{"compound": "CoRh7Al8", "space_group": "Cmmm", "system": "middle pair", "method": "r2SCAN+rVV10", "DOS within ~0.4 eV of E_F [states/eV per atom]": 0.316, "pair interaction energy (negative = attractive) [eV]": -0.014}
{"compound": "TaRuSi", "space_group": "P21/m", "method": "GGA-PBEsol", "DOS within ~0.4 eV of E_F [states/eV per atom]": 0.628, "G_VRH [GPa]": 100.6, "VRH Young's modulus [GPa]": 266.8, "Poisson's ratio (Hill)": 0.327, "speed of sound (longitudinal, polycrystalline) [km s⁻¹]": 5.733, "speed of sound (shear waves, polycrystal) [km s⁻¹]": 2.909}
{"compound": "elemental tantalum", "space_group": "P6_3/mmc", "method": "BEEF-vdW", "DOS within ~0.4 eV of E_F [states/eV per atom]": 0.764}
{"compound": "ZrRh2Cu", "space_group": "P4/mmm", "method": "HSE", "DOS within ~0.4 eV of E_F [states/eV per atom]": 0.473}
{"compound": "MnFe5Al6", "space_group": "Cmmm", "system": "Zn_Al defect (next to 6 Al, 6 Fe and 2 Mn), site fraction 1/18", "method": "GGA-PBEsol", "DOS within ~0.4 eV of E_F [states/eV per atom]": 1.042, "spin polarization near E_F [%]": -50.70, "total magnetic moment per cell [μB]": 15.82, "maximum site-projected spin moment [μB]": 2.397}
{"compound": "AgAl", "space_group": "P-3", "method": "GGA-PBEsol", "DOS within ~0.4 eV of E_F [states/eV per atom]": 0.228}
{"compound": "Ca3IrNi6B2", "space_group": "C2/m", "system": "C substituting for B, 1 in 6", "method": "r²SCAN", "DOS within ~0.4 eV of E_F [states/eV per atom]": 0.483}
{"compound": "Nb8Mn", "space_group": "I4/mmm", "system": "neutral N_i defect, 27-atom simulation cell", "method": "GGA-PBEsol", "remark": "doubtful", "DOS within ~0.4 eV of E_F [states/eV per atom]": 0.914}
{"compound": "Ba2Au3CuAs4", "space_group": "C222", "system": "P_As defect (site 3 of 3), site fraction 1/12", "method": "r²SCAN", "DOS within ~0.4 eV of E_F [states/eV per atom]": 0.349}
{"compound": "V4GaSi", "space_group": "P4/mmm", "method": "rSCAN", "DOS within ~0.4 eV of E_F [states/eV per atom]": 0.736}
{"compound": "Ti2RhGa3", "space_group": "P63/mmc", "method": "LDA", "DOS within ~0.4 eV of E_F [states/eV per atom]": 0.613}
{"compound": "Zr2PdGe2", "space_group": "C2/m", "method": "r2SCAN+D3(BJ)-ATM", "DOS within ~0.4 eV of E_F [states/eV per atom]": 0.449}
{"compound": "Ta2MoMnRu2", "space_group": "I4mm", "method": "HISS", "DOS within ~0.4 eV of E_F [states/eV per atom]": 0.483}
{"compound": "Zr5P2Se4", "space_group": "C2/m", "method": "mBEEF", "DOS within ~0.4 eV of E_F [states/eV per atom]": 0.325}
{"compound": "Mg15Sc", "space_group": "P-6m2", "system": "neutral H_i defect, 48-atom simulation cell", "method": "GGA-PBEsol", "DOS within ~0.4 eV of E_F [states/eV per atom]": 0.484}
{"compound": "hexagonal Fe3Sn", "method": "GAM", "DOS within ~0.4 eV of E_F [states/eV per atom]": 0.740, "spin polarization near E_F [%]": -57.79, "maximum site-projected spin moment [μB]": 2.753, "measured": "ordered moment 2.2 μB (for Fe, saturation magnetisation)"}